Task: estimate the rSCAN result for a (001)-oriented surface of beryllium diphosphide (#14) (film thickness 6.9 Å).
Answer: valence band maximum below the vacuum level 5.32 eV

Task: estimate the HSE06 result for neutral antisite Ni on the Cu sublattice in Ru2Ni3CuAl6 (#99) (pure-element reservoirs, 48-atom supercell) (remark: doubtful: it includes the strain energy of another functional's geometry).
Answer: energy of formation -0.81 eV

Task: estimate the HSE06 result for the (10-10) surface of MnNi5 (P-62m) (14.8 Å film).
Answer: average DOS within approximately ±0.2 eV of the Fermi level 0.246 states/eV per atom, spin polarization ratio near the Fermi energy -9.84 % and largest atomic spin magnetic moment 3.983 Bohr magnetons

Task: estimate the PET-MAD-S 1.6 (machine-learned potential) result for RbCl2F (#123) (remark: without LO-TO splitting).
Answer: top zone-centre optical mode 470 1/cm

Q: What does LDA give for a (010)-oriented surface of Sr3Zn2Sn4 (#12) (film thickness 9.3 Å) (remark: doubtful: it includes the strain energy of another functional's geometry)?
A: The surface formation energy is 0.86 J m-2.

Q: What does PBEsol give for a (100)-oriented surface of Ga4AlN3P2 (#5) (film thickness 3.8 Å)?
A: The electron affinity χ is 4.63 eV.

Task: estimate the r2SCAN result for Ag4SnSb (#123).
Answer: average DOS within approximately ±0.2 eV of the Fermi level 0.349 states/eV per atom

Task: estimate the PBEsol result for P replacing Ag in chalcopyrite silver aluminum ditelluride (1 in every 8 substituted).
Answer: energy of substitution 2.14 eV

Q: What does LDA give for the neutral Cu self-interstitial in cuprous hexafluoroantimonate (#225) (pure-element reservoirs, 32-atom supercell) (remark: doubtful: it includes the strain energy of another functional's geometry)?
A: The energy of formation is 1.74 eV.

Q: What does r2SCAN give for Ti replacing Y (next to 3 Ca, 12 Mg and 1 Y) in CaMg8Y3 (#156) (1 in every 9 substituted)?
A: The average DOS within approximately ±0.4 eV of the Fermi level is 0.864 states/eV per atom and the spin polarization ratio near the Fermi energy is 1.19 %.

Q: What does r2SCAN give for Zr10Ga3Bi3 (#189)?
A: The average DOS within approximately ±0.4 eV of the Fermi level is 0.588 states/eV per atom.

Task: estimate the r2SCANh result for perovskite cadmium metastannate.
Answer: calculated band gap E_g 2.39 eV
As measured, it has a band gap of 3.0 eV (powder).

Task: estimate the PBEsol result for Ir replacing Sr in cubic strontium titanium trioxide (#221) (1 in every 8 substituted) (remark: doubtful: the cell's symmetry or starting geometry may have kept it from a lower structure).
Answer: energy of substitution 11.85 eV

Q: What does r2SCAN+D3(BJ)-ATM give for Br replacing S in HfSTe (#11) (1 in every 8 substituted)?
A: The energy of substitution is 0.60 eV.

Q: What does r2SCAN give for neutral antisite Ge on the Mg sublattice in Mg3CuAl3Ge2 (#157) (27-atom host supercell)?
A: The average DOS within approximately ±0.4 eV of the Fermi level is 0.232 states/eV per atom.

Q: What does PBEsol give for a neutral Zr vacancy (site 1 of 2) in Zr2O (#149) (36-atom host supercell)?
A: The average DOS within approximately ±0.4 eV of the Fermi level is 0.507 states/eV per atom.

Q: What does MACE-MPA-0 (machine-learned potential) give for a (110)-oriented surface of TiIrCoAl (#99) (film thickness 10.6 Å)?
A: The surface formation energy is 1.79 J m-2.

Q: What does HSE06+D3(BJ) give for Co replacing In (next to 1 Ga and 3 S) in ordered In0.5Ga0.5S0.5Se0.5 (#160) (dopant: Co, 25%)?
A: The calculated width of the largest electronic gap close to E_F is 0.543 eV, the calculated ε(lowest unoccupied) − ε(highest occupied) is 0.543 eV, the total magnetization of the cell is 2 Bohr magnetons and the largest atomic spin magnetic moment is 2.060 Bohr magnetons.

Q: What does PBEsol give for Cr2Ni13 (P-1)?
A: The average DOS within approximately ±0.4 eV of the Fermi level is 1.569 states/eV per atom.

Task: estimate the r2SCAN result for a (100)-oriented film of Fe2Pt2Ni5 (~12 Å thick, indexed on the ordered crystal's axes).
Answer: vacuum work function 4.81 eV

Q: What does LDA give for a two-dimensional (2D) nanosheet of Hf2VS3Se3 (#8) (1L) (remark: doubtful)?
A: The vacuum work function is 5.96 eV.

Q: What does LDA give for a (110)-oriented surface of Ti4FeZn (#123) (film thickness 4.2 Å)?
A: The vacuum work function is 3.55 eV.

Task: estimate the r2SCAN result for a (11-20)-oriented surface of InAl2P2Sb (#156) (film thickness 6.1 Å).
Answer: surface formation energy 0.60 J m-2

Task: estimate the r2SCAN result for the (010) surface of Ga2SSe2 (Cm) (5.6 Å film).
Answer: valence band maximum below the vacuum level 6.09 eV